crystal, space group, method, cell volume per atom [A^3/atom], experiment
Au₁₂Pd₅La₂, #166, r2SCAN meta-GGA, 19, -
VRh₂Ge, #139, r2SCAN meta-GGA, 14, -
Ir₅ZrSc₄, #123, r2SCAN meta-GGA, 17, -
AuMg₂Y, #63, r2SCAN meta-GGA, 23, -
Ir₃ZrY₂, #194, r2SCAN meta-GGA, 19, -
U₃O₇S, #6, r²SCAN+U, 16, -
Rh₂LaBa₃O₉, #164, r2SCAN meta-GGA, 15, -
NpAg₃Cl₇, #8, r²SCAN+rVV10, 27, -
Sr2PtSn2, C2/m, r2SCAN meta-GGA, 29, -
InAg₂Ce Heusler compound, -, r2SCAN meta-GGA, 23, volume 22.45 Å³/atom (diffraction)
Al₄GaAu₂La, #129, r2SCAN meta-GGA, 20, -
Al₇Au₃Lu, #167, r2SCAN meta-GGA, 18, volume 17.52 Å³/atom (diffraction)